HfZr$_3$Si$_3$Ge (space group Pm, No. 6) by DFT-PBE -> average volume per atom 17.9 Å^3/atom
Nb2W2SSe7 (space group Pm) by PBE+D3(BJ) -> average volume per atom 20.2 Å^3/atom
Sr4Se3S (space group Pm-3m) by SevenNet-l3i5+D3(BJ) (machine-learned potential) -> average volume per atom 29.3 Å^3/atom
Sr$_2$ZrTiO$_6$ (space group Fm$\bar{3}$m, No. 225) by WC -> average volume per atom 12.9 Å^3/atom
kotulskite (PdTe) by DFT-PBE -> average volume per atom 22.0 Å^3/atom; vs experiment: volume 21.17 Å³/atom (diffraction)
Zn$_2$SnSiO$_6$ (space group R3, No. 146) by DFT-PBEsol -> average volume per atom 10.2 Å^3/atom
Ag$_6$AsNO$_8$ (space group P23, No. 195) by DFT-PBE -> average volume per atom 14.2 Å^3/atom
Al$_2$InB$_3$N$_6$ (space group P31m, No. 157) by DFT (LDA) -> average volume per atom 8.7 Å^3/atom
PtPb4 (space group Ccce) by EAM (force field) (remark: doubtful: it relaxed to a cell whose proportions differ from the given one's by over 8%) -> average volume per atom 29.2 Å^3/atom; vs experiment: PtPb4 (P4/nbm): volume 26.55 Å³/atom (diffraction)
CaSn (space group Cmcm, No. 63) by PET-OMat-S (machine-learned potential) -> average volume per atom 30.8 Å^3/atom
ordered In$_{0.6}$Ga$_{0.4}$P (space group I$\bar{4}$m2, No. 119) by DFT (LDA) -> average volume per atom 22.7 Å^3/atom
hcp Ag (space group P6$_3$/mmc, No. 194) by SCC-DFTB (tight binding) -> average volume per atom 19.3 Å^3/atom; vs experiment: volume 17.81 Å³/atom (diffraction)
wurtzite AlN (space group P63mc) by MACE-MPA-0 (machine-learned potential) -> average volume per atom 10.7 Å^3/atom; vs experiment: volume 10.43 Å³/atom (diffraction)
ordered In$_{0.8}$Ga$_{0.2}$As (space group Imm2, No. 44) by DFT (LDA) -> average volume per atom 26.5 Å^3/atom
K$_3$TaNb$_2$O$_9$ (space group Amm2, No. 38) by DFT-PBE -> average volume per atom 13.3 Å^3/atom
Hf$_4$TiSnSi$_2$O$_{16}$ (space group P$\bar{4}$m2, No. 115) by DFT (LDA) -> average volume per atom 11.3 Å^3/atom
Al$_2$CS (space group P3m1, No. 156) by DFT-PBEsol -> average volume per atom 15.4 Å^3/atom
CoNiB (space group Fmmm, No. 69) by SevenNet-l3i5 (machine-learned potential) -> average volume per atom 8.7 Å^3/atom
ScAgSn (space group P$\bar{6}$2m, No. 189) by DFT-PBEsol -> average volume per atom 20.7 Å^3/atom; vs experiment: volume 20.94 Å³/atom (293 K, diffraction)
epsilon-GaSe by SevenNet-l3i5+D3(BJ) (machine-learned potential) -> average volume per atom 24.5 Å^3/atom; vs experiment: volume 24.14 Å³/atom (diffraction)
HfSnO$_4$ (space group P$\bar{4}$m2, No. 115) by SevenNet-0 (machine-learned potential) -> average volume per atom 11.7 Å^3/atom
Ag3Pt (space group Pm-3m) by DFT-PBE -> average volume per atom 17.1 Å^3/atom
half-Heusler LaPtBi (space group F-43m) by MACE-MPA-0+D3(BJ) (machine-learned potential) -> average volume per atom 26.9 Å^3/atom
ordered Sc$_{0.75}$Al$_{0.25}$N (space group Pm$\bar{3}$m, No. 221) by PET-OMat-S (machine-learned potential) -> average volume per atom 10.9 Å^3/atom
CoNi2 (space group C2/m) by PET-OMat-S (machine-learned potential) -> average volume per atom 10.8 Å^3/atom
Ge$_5$C (space group P3m1, No. 156) by DFT-PBEsol -> average volume per atom 19.2 Å^3/atom
Ta3Nb4VC6N2 (space group Cm) by DFT-PBEsol -> average volume per atom 10.9 Å^3/atom
InGa$_3$PBiSb$_2$ (space group Cm, No. 8) by DFT-PBE -> average volume per atom 29.8 Å^3/atom
portlandite (CaH$_2$O$_2$) by PET-OMat-S+D3(BJ) (machine-learned potential) -> average volume per atom 10.6 Å^3/atom; vs experiment: volume 10.84 Å³/atom (83 K, diffraction)
Cd3ZnTe4 (space group P-43m) by DFT-PBEsol -> average volume per atom 32.9 Å^3/atom
Bi$_2$Sb$_2$SeTe$_5$ (space group P2/m, No. 10) by PBE+D3(BJ) -> average volume per atom 31.9 Å^3/atom
SnPtSe$_4$ (space group C2/m, No. 12) by PBE+D3(BJ) -> average volume per atom 22.9 Å^3/atom